Calculated properties

Compound & Space group & Case & Functional & Remark & Result & experimental value \\
\hline
Al2BAs3 & I-4m2 & -1.5% biaxial strain in the (110) plane & HSE06 & - & calculated energy gap 1.4 eV & - \\
AlSb & F-43m & - & SCAN & - & volume per atom 29 Å³/atom & volume 28.86 Å³/atom (diffraction) \\
PdTi & P4/mmm, no. 123 & lattice fixed to that of PdCd & AM05 & doubtful & magnetic moment 0.0 Bohr magnetons per atom & - \\
InGaN2 & P-4m2 & - & PBEsol & - & Hill-averaged shear modulus G$_H$ 73.34 GPa; VRH-averaged elastic modulus E 190.7 GPa; elastic constant C$_{11}$ 281.4 GPa; elastic constant C$_{12}$ 61.37 GPa; elastic constant C$_{13}$ 131.3 GPa & - \\
rock-salt TlCl & Fm-3m & - & r2SCAN & - & Hill-averaged shear modulus G$_H$ 6.77 GPa; VRH-averaged elastic modulus E 18.44 GPa; elastic constant C$_{11}$ 48.64 GPa; elastic constant C$_{12}$ 9.25 GPa; elastic constant C$_{44}$ 2.66 GPa & TlCl (CsCl type, Pm-3m): shear modulus 9.43 GPa (298 K, Hill average from single-crystal constants, ultrasonic pulse); TlCl (Pm-3m): Young's modulus 24 GPa \\
L12 YIn$_3$ & - & (001) in-plane biaxial strain of -0.5% & LDA & - & near-Fermi-level density of states (DOS, window half-width ≈ 0.2 eV) 0.436 states/eV per atom; average v$_F$ 7.387 10⁵ m/s & - \\
Ir$_2$N & Fm$\bar{3}$m, no. 225 & - & r2SCAN & - & near-Fermi-level density of states (DOS, window half-width ≈ 0.2 eV) 0.613 states/eV per atom; average v$_F$ 5.664 10⁵ m/s; free-carrier plasma energy averaged over all directions 6.937 eV; ρ$_{0λ}$ averaged over transport directions 6.955 10⁻¹⁶ Ω m² & - \\
Li$_3$AgBr$_4$ & Pm$\bar{3}$m, no. 221 & - & PBE & - & calculated energy gap 1.2 eV & - \\
8H-SiC & - & initial symmetry P63mc, configuration 2 & PBEsol & - & crystallographic density D$_x$ 3.216 g/cm³; mean nearest-neighbor separation 1.887 Å; unit-cell edge length a 3.081 Å; unit-cell edge length c 20.15 Å; smallest separation between any silicon atom and another atom 1.886 Å & a = 3.079, c = 20.147 Å (8H); SiC (alpha, wurtzite, P63mc): density 3.21 g/cm³ (300 K) \\
rock salt NaF & - & -3% strain along the [110] axis, no transverse cell relaxation & PBEsol & - & mean nearest-neighbor separation 2.282 Å; minimum first-shell distance around F 2.282 Å; maximum first-shell bond length around fluorine 2.316 Å & - \\
zinc blende CdTe & - & (001) in-plane biaxial strain of +0.5% & RPBE & - & harmonic average of the effective mass of holes over crystal directions 0.162 m_0 & unstrained CdTe (F-43m): hole mass 0.72 m_e \\
Cu3Au-type ScPt$_3$ & - & - & PET-OMAD-S (machine-learned potential) & - & longitudinal wave velocity of the polycrystalline aggregate 4.400 km/s; polycrystalline shear wave velocity 2.375 km/s; Debye temperature (elastic) 317.1 K & - \\
Na$_2$In & I4/mcm, no. 140 & - & PBEsol & doubtful & near-Fermi-level density of states (DOS, window half-width ≈ 0.2 eV) 0.403 states/eV per atom & - \\
fcc Pd & - & - & PBEsol & - & elastic constant C$_{44}$ 75.96 GPa; Poisson's ratio (Voigt–Reuss–Hill average) 0.380; longitudinal wave velocity of the polycrystalline aggregate 4.751 km/s; polycrystalline shear wave velocity 2.090 km/s; Debye temperature (elastic) 287.7 K & C44 71.7 GPa (fcc, 298 K), Poisson's ratio 0.39 (fcc, 298 K, annealed), longitudinal speed of sound 4.599 km/s (298 K, quasi-isotropic), transverse speed of sound 1900 m/s (fcc), Debye temperature 275 K (fcc, calorimetric, approximate) \\
Li & Im-3m & started as bcc & PET-OMat-S (machine-learned potential) & - & volume per atom 20 Å³/atom & volume 21.63 Å³/atom (293 K, diffraction) \\
wurtzite MgTe & P63mc & - & PBEsol & - & crystallographic density D$_x$ 3.775 g/cm³; mean nearest-neighbor separation 2.788 Å; unit-cell edge length a 4.562 Å; unit-cell edge length c 7.413 Å; average Mg-site bond length (4 nearest neighbors) 2.789 Å & density 3.85 g/cm³ (wurtzite), a = 4.54, c = 7.395 Å \\